First-principles data

[CHGNet 0.3.0 (machine-learned potential)] monoclinic Al4GaInPd4 (C2/m, no. 12), uniaxial strain ∥ [001]: -3%, transverse dimensions constant (remark: doubtful: it relaxed to a cell whose proportions differ from the given one's by over 8%; without LO-TO splitting): highest Γ-point phonon frequency = 258 cm-1
[r²SCAN] orthorhombic SnCu2Te3 (Imm2, no. 44), pressure: 3 GPa: maximum distance from Te to its first-shell neighbors = 2.824 angstrom, volumetric change = -5.038 %
[DD-r2SCANH] trigonal germania (P-3m1, no. 164): calculated direct gap Eg,dir = 6.981 eV [measured: GeO2 (rutile, P42/mnm): band gap = 4.68 eV (10 K, optical absorption)]
[PBEsol] trigonal HfCrAs2 (P-3m1, no. 164): elastic Debye temperature θD = 358.7 K
[HSE06] trigonal mercuric selenide (P3221, no. 154), -1.5% strain applied along the [1-100] axis: calculated direct gap Eg,dir = 2.083 eV [measured: unstrained HgSe (F-43m): band gap = 0.0 eV (zero-gap material)]
[MACE-MPA-0 (machine-learned potential)] hexagonal VTaCN (P63mc, no. 186): single-crystal elastic constant C44 = 59.53 GPa, Poisson's ratio (Hill) = 0.332, longitudinal wave speed cL in a polycrystal = 6.236 km/s, polycrystalline transverse sound velocity = 3.126 km/s, elastic Debye temperature θD = 483.3 K
[r²SCAN] orthorhombic HgCd4Te5 (Imm2, no. 44): min. optical phonon freq. at Γ (imag. as negative) = 21.95 cm-1, orientation-averaged phonon thermal conductivity at 300 K = 1.751 W/(m K), average κL at 300 K (isotopically pure) = 1.760 W/(m K)
[sX-LDA] wurtzite magnesium telluride, pressure: 4 GPa: calculated bandgap = 3.42 eV [measured: MgTe (β, wurtzite, P63mc) at ambient pressure: band gap = 3.49 eV (direct)]
[HSE06] Cd2OS (P3m1), at 1.5 GPa: cell volume per atom = 20.2 Å3/atom
[rev-vdW-DF2] YAlO3 (Imma): cell volume per atom = 10.3 Å3/atom [measured: YAlO3 (P63/mmc): volume = 12.34 Å³/atom (diffraction)]
[PBEsol] rhombohedral PtHf3S7Te (R3m, no. 160): modulus of rigidity (Hill average) = 26.54 GPa, VRH-averaged elastic modulus E = 66.56 GPa, single-crystal elastic constant C11 = 80.70 GPa, single-crystal elastic constant C12 = 24.02 GPa, single-crystal elastic constant C13 = 26.23 GPa
[HSE06] orthorhombic Be2C3 (Pnnm, no. 58): calculated bandgap = 1.83 eV